Calculated properties

Compound & Symmetry & Case & Theory & Remark & Result & expt. \\
\hline
Cu2GeSe4Sr & I222, no. 23 & - & r2SCAN+rVV10 & - & magnetic moment 0.00 μB/atom & - \\
NaMnSb & P4/nmm & - & r²SCAN & - & density 4.47 g/cm³; energy above competing phases -152 meV/atom; cohesive energy 2.80 eV/atom & density 4.39 g/cm³ (Cu2Sb type, measured density) \\
Cu5Te3Se2 & Pmmn & - & r2SCAN+rVV10 & - & share of sunlight that a flat surface absorbs 55 %; plasmonic quality −ε1/ε2 at 633 nm 0.12; reflectance at 633 nm 39 %; transmittance of daylight through a film 10 nm thick 66 %; contrast of the reflectance between polarisations at 633 nm 49 points; ratio of the second-greatest to the greatest of the three principal plasma energies 0.89 & - \\
LaRuSiH & P4/nmm & - & r²SCAN & - & density 6.55 g/cm³; energy above competing phases 7 meV/atom; cohesive energy 5.17 eV/atom; states at Fermi level 0.29 per eV per atom & - \\
K2O6SbTa & Imma, no. 74 & element: Sb & r2SCAN, harmonic & - & lowest optical phonon at Γ (negative if imaginary) by r2SCAN 53 cm⁻¹; highest phonon at Γ without the LO shift by r2SCAN 870 cm⁻¹; lowest phonon among the waves that double the cell (negative if imaginary) by r2SCAN 51 cm⁻¹; most imaginary phonon (negative, or 0 if there is none) by r2SCAN 0 cm⁻¹; top of the phonon spectrum by r2SCAN 878 cm⁻¹; mean phonon frequency by r2SCAN 338 cm⁻¹ & - \\
RbVTeO6 & P41 & - & r²SCAN & - & magnetic moment 0.00 μB/atom & - \\
RbSn2F5 & I4/mmm & - & an independent-particle absorption spectrum (r2SCAN+rVV10, shifted to HSE06's gap) & on HSE06's gap & Abbe number 17.4; absorption coefficient at 240 nm 72.44 per μm & - \\
CCuNaO3 & Pnma, no. 62 & - & HSE & - & computed least direct gap 3.18 eV & - \\
Th2Sb3Se & P4mm & - & GGA-PBEsol & - & density 9.19 g/cm³; states at Fermi level 0.24 per eV per atom & - \\
LiSn & P4/mmm, no. 123 & - & GGA-PBEsol & - & logarithmic mean energy of the phonons that couple 11.6 meV; London penetration depth without defects 28 nm; coherence length without defects 817 nm; spread of the superconducting gap over the Fermi surface 29 %; product of λ and the phonons' mean square energy 151 meV²; thermodynamic critical field at 0 K 11 mT & - \\
Cu4InTi & F-43m, no. 216 & - & GGA-PBE & - & largest atomic moment 0.62 μB; magnetisation 0.10 T; size of the spin polarisation at Fermi level 77 %; lead of parallel spins over the best other order 1 meV per magnetic atom & - \\
ferroelectric LiO3Ta & - & - & HSE & - & computed band gap 5.43 eV & band gap 4.8 eV (powder, UV-vis diffuse reflectance) \\
antiperovskite AlLa3N & Pm-3m, no. 221 & - & r²SCAN & - & formation energy -0.88 eV/atom & - \\
Be2Br2I4Zn & I-42d, no. 122 & - & r2SCAN+rVV10 & - & electron effective mass 0.80 m_e & - \\
Al5Ga2Mg2Sc & Cmmm, no. 65 & - & r2SCAN, from the optical spectrum & - & plasma energy of the free electrons 5.98 eV & - \\
B6RhRu2Tc & P-6m2, no. 187 & - & DFT-LDA & - & depth of absorption at 30.4 nm by TDDFT 20.6 nm; depth of absorption at 58.4 nm by TDDFT 5.3 nm; reflectance at 30.4 nm by TDDFT 1.07 %; reflectance at 58.4 nm by TDDFT 35.9 % & - \\
orthorhombic Ca2Si & Pnma, no. 62 & - & an independent-particle absorption spectrum (r2SCAN+rVV10, shifted to HSE06's gap) & - & photon energy at which absorption reaches 1 per μm 1.11 eV; electronic permittivity by independent particles 12.77; spread of the onset of absorption between polarisations 0.50 eV; computed height of the onset of absorption above the band gap 0.44 eV & - \\
OsTa2W & Fm-3m, no. 225 & - & r²SCAN & - & phonon-limited resistivity at 300 K along the best direction in r2SCAN 8.65 μΩ cm & - \\
GaPdY & Pnma, no. 62 & - & r²SCAN & - & spin polarisation of the current, negative for the minority spin 0.0 %; lowest plasma frequency of any direction 3.08 eV; highest plasma frequency of any direction 4.12 eV; resistivity times mean free path 16.0 10⁻¹⁶ Ω m²; resistivity times mean free path, along the best axis 13.4 10⁻¹⁶ Ω m²; resistivity times mean free path, along the worst axis 25.0 10⁻¹⁶ Ω m² & - \\
InSeI & P3m1 & - & optB86b-vdW & - & volume 34.6 Å³/atom & InSeI (I41/a): volume 36.45 Å³/atom (diffraction) \\
DyNaO6Ti2 & R3, no. 146 & - & r²SCAN & - & density 5.58 g/cm³ & - \\
ordered K0.5Na0.5Te & P63/mmc, no. 194 & - & r2SCAN+rVV10 & - & density 3.56 g/cm³; energy above competing phases 58 meV/atom; cohesive energy 2.66 eV/atom & - \\
BBeW & P-6m2, no. 187 & - & phonons alone in r2SCAN, at 300 K & - & mean free path of electrons at 300 K in r2SCAN 11.6 nm & - \\
Li3OsO4 & Cmmm & - & r2SCAN, for the best-conducting or the mean polarisation & - & energy of the lowest plasmon for the best-conducting or the mean polarisation 1.06 eV & - \\